## B2 ZrRu [Pm-3m, No. 221], +2.4% equibiaxial strain in (001), other strain components zero
GGA-PBE results
remark: without LO-TO splitting
highest optical phonon frequency at Γ: 165 cm^-1

## trigonal NaLi5P2 [P3m1, No. 156]
GGA-PBEsol results
remark: without LO-TO splitting
highest optical phonon frequency at Γ: 460 cm^-1

## cubic AgCu2Al [Fm-3m, No. 225]
GGA-PBEsol results
remark: without LO-TO splitting
highest optical phonon frequency at Γ: 249 cm^-1

## monoclinic RuFeTe2Se2 [P2/m, No. 10], +0.5% (100) biaxial strain
r²SCAN results
remark: doubtful; without LO-TO splitting
highest optical phonon frequency at Γ: 292 cm^-1

## diamond cubic Sn, ε_[001] = -1.6%, uniaxial
GFN1-xTB (tight binding) results
remark: without LO-TO splitting
highest optical phonon frequency at Γ: 216 cm^-1
expt.: Sn (alpha-Sn, diamond structure, Fd-3m): highest zone-centre phonon = 197 cm⁻¹ (film, Raman spectroscopy)

## AlB2-type HfB2 [P6/mmm], +1.5% uniaxial strain along [0001]
GGA-PBE results
remark: without LO-TO splitting
highest optical phonon frequency at Γ: 816 cm^-1

## Si [Ia-3], +1.5% biaxial strain in the (001) plane
GGA-PBE results
remark: without LO-TO splitting
highest optical phonon frequency at Γ: 430 cm^-1
expt.: unstrained Si (diamond, Fd-3m): highest zone-centre phonon = 520.2 cm⁻¹ (single crystal, 298 K, Raman scattering)

## rhombohedral SnSiC2 [R3m, No. 160]
PET-OMAD-S (machine-learned potential) results
remark: without LO-TO splitting
highest optical phonon frequency at Γ: 938 cm^-1